Benchmark for gaudefroyite (Ca4Mn3O3(BO3)3(CO3))

Volume
- calculated, r²SCAN+U: 11.06 Å³/atom
- lab: 11.01 Å³/atom (diffraction)

Density
- calculated, r²SCAN+U: 3.52 g/cm³
- lab: 3.44 g/cm³ (gaudefroyite)